Calculated properties

CdSrBaAs2 in Cmc21; CHGNet 0.3.0+D3(BJ) (machine-learned potential); V/N 29.6 A^3/atom
InYNa2Se4 in P2/m; HSE; V/N 24.9 A^3/atom
SnInCu2 in Pmc21; MACE-MPA-0 (machine-learned potential); V/N 18.5 A^3/atom
CeBr3 (cerium(III) bromide) in P63/m; MACE-MPA-0 (machine-learned potential); V/N 31.6 A^3/atom
AuBa2P in Fm-3m; PET-MAD-S 1.6+D3(BJ) (machine-learned potential); V/N 29.9 A^3/atom
InSbTe4 in C2/m; LDA; V/N 29.9 A^3/atom
TaVP2O10 in P4mm; GGA-PBEsol; V/N 11.6 A^3/atom
Pd6LaTe2 in I4mm; PET-MAD-S 1.6 (machine-learned potential); V/N 20.5 A^3/atom
Co8Fe3Cr in Cm; GGA-PBEsol (remark: doubtful); V/N 10.5 A^3/atom
Hg3ZnS2TeSe in Imm2; PET-OMAD-S (machine-learned potential); V/N 26.7 A^3/atom
orthorhombic copper germanium selenide; LDA; V/N 20.7 A^3/atom [expt.: Cu2GeSe3 (Cc): volume 21.48 Å³/atom (293 K, diffraction)]
B8As3P5 in Cm; r²SCAN; V/N 12.4 A^3/atom
AlKTe2 in C2/c; HSE; V/N 37.8 A^3/atom
L12 Au3Pt; GGA-PBEsol; V/N 16.5 A^3/atom
CrV4 in R-3m; GGA-PBEsol; V/N 12.5 A^3/atom
Nb4VW3 in Cmmm; GGA-PBEsol; V/N 16.1 A^3/atom